Calculated properties

Calculations on a (101̄0) surface slab of zinc(II) oxide (~11 Å thick, outermost Zn replaced by Cd) with optB88-vdW yield a calculated band gap of 0.51 eV.
Calculations on a neutral C vacancy in ScNbC2 (R-3m) (under -0.5% of biaxial strain in the (0001) plane ({111} on the underlying cubic axes), 28-atom cell, from the pure elements) with rev-vdW-DF2 (remark: doubtful: it includes the strain energy of another functional's geometry) yield a formation energy of 0.68 eV.
Calculations on TiPtSe₂Te₂ (Pm) with PBE+D3(BJ) yield a lattice constant a of 5.939 Å, a lattice constant b of 3.731 Å and a lattice constant c of 6.150 Å.
With DFT-r2SCAN, we obtain for the neutral Cuᵢ defect in lanthanum yttrium tantalum oxide (LaYTa₂O₈) (C2) (24 atoms per supercell) a largest shift of a host atom of 0.202 Å.
With DFT-PBE, we obtain for In3AsSb2 (Cmc21) a volume of 27.9 Å³ per atom.
Calculations on a sheet of Bi3SbTe6 (Cm) (2 layers) with PBE+D3(BJ) (remark: doubtful) yield an ionization potential of 4.92 eV.
Calculations on the neutral Va_Ge defect in beta-germanium(IV) nitride (P6₃/m) (28-site supercell, μ_N at the N-rich limit) with DFT-PBEsol yield a formation energy of 8.97 eV.
Calculations on the Ga_Ge defect in GeSi₉ (R3m) (on 1 of 4 sublattice sites) with DFT (LDA) yield a substitution energy of 0.59 eV.
With DFT-PBEsol, we obtain for zirconium vanadium carbide (ZrVC₂) (P4/mmm) a formation energy of -0.51 eV per atom.
Calculations on the neutral Liᵢ defect in gold nickel oxide (AuNiO₂) (P6₃/mmc) (32-atom simulation cell, with respect to the elemental phases) with DFT-PBEsol yield a formation energy of -0.58 eV.
Calculations on potarite (PdHg) (P4/mmm) with DFT-r2SCAN yield a lattice constant a of 3.070 Å and a lattice constant c of 3.748 Å. Measurements on it find a = 3.026, c = 3.702 Å (AuCu type).
Calculations on a (100)-oriented intermetallic MoIrCuAl₆ surface (I4mm) (t_film = 4.0 Å) with DFT (LDA) yield a work function of 4.41 eV.
Calculations on NaLiTaNbO₆ (R3) with SCAN (remark: doubtful: it includes the strain energy of another functional's geometry) yield a formation energy of -2.81 eV per atom.
Calculations on Sb substituting for Te in rock-salt SrTe (Fm-3m) (1 in 16) with B3LYP yield a calculated widest gap near the Fermi level of 1.700 eV, a calculated gap between filled and empty levels of 0.835 eV, a net spin moment of the cell of 1 μB and a largest spin moment on one atom of 0.269 μB. In experiments on undoped SrTe (Fm-3m), the smallest direct gap is 3.6 eV (optical spectroscopy).
With DFT-PBEsol, we obtain for the (11-20) surface of CsBrF6 (R-3) (11.9 Å film) a mean distance to the nearest neighbour of 2.037 Å, a distance between the film's outermost nuclei of 10.89 Å and a shortest distance between two atoms of 1.861 Å.
With mBJ, we obtain for the Pb_Ga defect in gallium aluminum oxide (GaAlO₃) (R3̄) (on 1 of 8 sublattice sites) a calculated widest gap near the Fermi level of 2.180 eV and a calculated gap between filled and empty levels of 0.736 eV. Measurements on GaAlO3 (alloy, R-3c) find a band gap of 6.45 eV (film, XPS energy-loss onset).
Calculations on cobalt iridium silicide (CoIr₂Si₆) (Immm) with PET-OMat-S (machine-learned potential) yield an elastic Debye temperature of 325.2 K.
With DFT (LDA), we obtain for a (100)-oriented intermetallic TaRe surface (Cmmm) (t_film = 7.9 Å) a surface energy of 3.91 J/m².
With DFT-PBE, we obtain for the (010) surface of ZrW2TiC4 (C2/m) (6.2 Å film) a density of states within about 0.2 eV of the Fermi level of 0.492 states/eV per atom.
Calculations on Sc₄CN₃ (Pm3̄m) with r²SCAN+D3(BJ) yield a bulk modulus of 203 GPa.
Calculations on the neutral P_Ga defect in wurtzite gallium(III) phosphide (P6₃mc) (36-site supercell, μ_Ga at the Ga-rich limit) with WC (remark: doubtful: it includes the strain energy of another functional's geometry) yield a formation energy of 3.33 eV.
With PBEsol+D3(BJ), we obtain for a nanosheet of InGaSeTe (R3m) (3 layers thick) (remark: doubtful) an electron affinity of 4.67 eV.
With MACE-MPA-0 (machine-learned potential), we obtain for a (100) slab of titanium molybdenum nitride (TiMoN) (I4̄m2) (t_film = 6.3 Å) a surface energy of 1.97 J/m².
With DFT-PBEsol, we obtain for the Co_Ni defect in intermetallic Fe₂PtNi (P4/mmm) (doped with 25% cobalt) a density of states within about 0.4 eV of the Fermi level of 0.828 states/eV per atom, a spin polarisation near the Fermi level of -35.01 %, a net spin moment of the cell of 26.76 μB and a largest spin moment on one atom of 2.759 μB.
With PBE+D3(BJ), we obtain for a nanosheet of Cu₂SeTe (Pmm2) (2 layers thick) a mean distance to the nearest neighbour of 2.482 Å, a height between the outermost atoms of 10.23 Å and a mean spacing of the layers of 6.491 Å.
Calculations on a (110)-oriented HZO surface (I4₁/a) (t_film = 5.4 Å) with HSE06@PBE yield an ionization potential of 6.44 eV.
With DFT (LDA), we obtain for N substituting for Se (site 3 of 3) in Mo2Se3Te (P3m1) (under -1.5% of biaxial strain in the (0001) plane, 1 in 12) (remark: doubtful) a net spin moment of the cell of 0.000 μB and a largest spin moment on one atom of 0.000 μB.
Calculations on TaNbMo2As8 (P1) with DFT-r2SCAN yield a formation energy of -0.41 eV per atom.
With SevenNet-l3i5 (machine-learned potential), we obtain for HfZr₂CN₂ (I4mm) (remark: without LO-TO splitting) a highest zone-center phonon frequency of 560 cm⁻¹.
With revPBE+D3(BJ), we obtain for a (001)-oriented germanium surface (hydrogen-terminated film, 7.1 Å thick) a calculated smallest direct gap of 1.664 eV.
Calculations on the Ni_Li defect in chalcopyrite lithium indium telluride (on 1 of 8 sublattice sites) with DFT-r2SCAN yield a lattice constant a of 6.420 Å, a lattice constant c of 12.71 Å, a mean distance from the doped site to its 4 nearest neighbours of 2.561 Å and a change in volume per atom of -1.925 %.
Calculations on the P_Te defect (site 1 of 3) in Cd₄SeTe₃ (P3m1) (on 1 of 12 sublattice sites) with DFT-PBE yield a substitution energy of 1.49 eV.